Calculated properties

Calculations on SnC4Si7 [Cm] with PBEsol yield a formation energy of 0.34 eV atom⁻¹.
Calculations on Au6Ag5Ge [Immm] with r2SCAN yield a formation energy of -0.01 eV atom⁻¹.
Calculations on hexagonal SnAg3 [P6_3/mmc] with r²SCAN-L yield a formation energy of 0.03 eV atom⁻¹. When SnAg3 (Pmmn) is measured, the formation enthalpy is -18.8 kJ/mol, or -0.0486 eV per atom (extrapolated from measurements at 327 to 427 K, at 298 K, by electromotive force measurements).
Calculations on tetragonal CuCo4Ti5 [P4/mmm] with PBEsol yield a formation energy of -0.34 eV atom⁻¹.
With HSE06, we obtain for Y4InSnC2 [P-6m2] (remark: doubtful: it includes the strain energy of another functional's geometry) a formation energy of -0.61 eV atom⁻¹.
Calculations on Fr2WOCl5 [I4mm] with r2SCAN yield a formation energy of -1.82 eV atom⁻¹.
With r2SCAN, we obtain for tetragonal Zn4Pt5Sc [P4/mmm] a formation energy of -0.76 eV atom⁻¹.
With PBEsol, we obtain for rhombohedral SnPtMg4 [R-3m] a formation energy of -0.35 eV atom⁻¹.